Computed values

| Formula | Symmetry | Case | Functional | Remark | Result | experimental value |
|---|---|---|---|---|---|---|
| Th5Sn4 | P6_3/mcm | - | PBE | - | total magnetic moment per atom 0.00 μB/atom | - |
| BaCu2S2 | C2/m | - | r2SCAN | - | calculated density 5.35 g/cm^3; energy above the convex hull of competing phases 19 meV atom⁻¹; cohesive energy Ec 4.25 eV/atom | - |
| (0001)-oriented CaSn2N2 surface | P-3m1 | - | r2SCAN+rVV10 | - | valence band maximum below the vacuum level 5.62 eV | - |
| (111)-oriented L12 Pt3Sn surface | Pm-3m | - | r2SCAN+rVV10 | - | surface energy 1.72 J/m^2 | - |
| La2Sb | Pnnm | - | PBE | - | ΔHf -0.61 eV/atom | La2Sb (I4/mmm): formation enthalpy = -293.8 kJ/mol (300 K, direct-reaction isoperibol calorimetry) |
| La2RuIr | I4/mmm | (100) surface | r2SCAN+rVV10 | - | workfunction 2.93 eV | - |
| TiN: the TiN(001) surface with 1 Cl and 2 O added, and 1 N removed, structure d55cfc | - | - | r2SCAN | - | energy relative to the starting structure -6.47 eV | - |
| Th2Zn4Sb3N2 | I4/mmm | - | r2SCAN | - | calculated band-gap energy 0.00 eV | - |
| Sr2CaTeO6 | R-3 | - | PBEsol | - | ΔHf -2.46 eV/atom | - |
| SiC: 4H-SiC with 2 Cl and 1 H added, in charge state +2, structure 213afd | - | - | PBEsol | - | energy relative to the starting structure -0.88 eV | - |
| Ca4Bi2O | I4/mmm | - | r2SCAN+rVV10 | - | calculated band-gap energy 1.15 eV | - |
| Ge2O3Cl2 | P321 | - | HSE06 | - | calculated Eg^dir 5.72 eV | - |
| La3InI3 | Pm-3m | - | r2SCAN+rVV10 | - | volume 38.5 Å3/atom | - |
| Sm2O2Te | I4/mmm | - | r2SCAN | - | ΔHf -3.23 eV/atom | - |
| InGaS3 | Cc | H_i center | the study of a defect in HSE06 (on r2SCAN's structures) | - | depth of the defect donor level from the conduction band edge (HSE06 hybrid functional) 0.34 eV; defect acceptor charge transition level (CTL) relative to EV from the HSE06 hybrid functional 2.74 eV; HSE06 depth of the defect's deepest level from the nearer band edge 0.34 eV | - |
| InSe co-doped with 10^17.55 cm⁻³ Cd and 10^19 cm⁻³ O and grown at 650 °C with an anion share of 1 | - | - | r2SCAN | in holes, at the solubility limit | log10 of the doping limit in cm⁻³ 17.44 | - |
| CsCl-type LaAg | Pm-3m | - | PBE | - | total magnetic moment per atom 0.00 μB/atom | - |
| Li2AcSn | Fm-3m | - | r2SCAN | - | ΔHf -0.47 eV/atom | - |
| Hf4HgC3Bi2 | P-3m1 | - | a learned potential, which relaxed it where DFT didn't | - | volume from machine-learning force field relaxation without DFT refinement 18.48 Å3/atom; formation energy (MLIP relaxation, no DFT) -0.786 eV/atom; MLIP hull distance at the MLIP-optimized geometry -12 meV atom⁻¹ | - |
| Ru: the Ru(0001) surface with 1 Cl, 1 O and 2 H added, structure 08bd7f | - | - | r2SCAN | - | energy relative to the starting structure -0.18 eV | - |
| (100)-oriented HoRh3C surface | Pm-3m | - | RPBE | - | RPBE-calculated nitrogen adsorption energy ΔE_N* -0.41 eV | - |
| beta-GaSe | P6_3/mmc | - | HSE06+D3 | - | ΔHf -0.67 eV/atom | GaSe (phase not stated): formation enthalpy = -38.5 kcal/mol (298 K) |
| (20-1)-oriented MgRh2Te4 surface | C2/m | - | learned potential, on a structure that it relaxed and DFT didn't | - | MLIP adsorption energy E_ads of C at the MLIP-relaxed geometry 4.66 eV; adsorption energy E_ads of CH3 (structure optimized and energy computed with a machine-learning interatomic potential) 0.87 eV; difference in adsorption energies (C minus CH3) from geometry optimisation with a machine-learned force field 3.78 eV | - |
| Si: the Si(001) surface with 1 C and 2 H added, and 2 Si removed, structure 945867 | - | - | r2SCAN | - | energy relative to the starting structure -0.71 eV | - |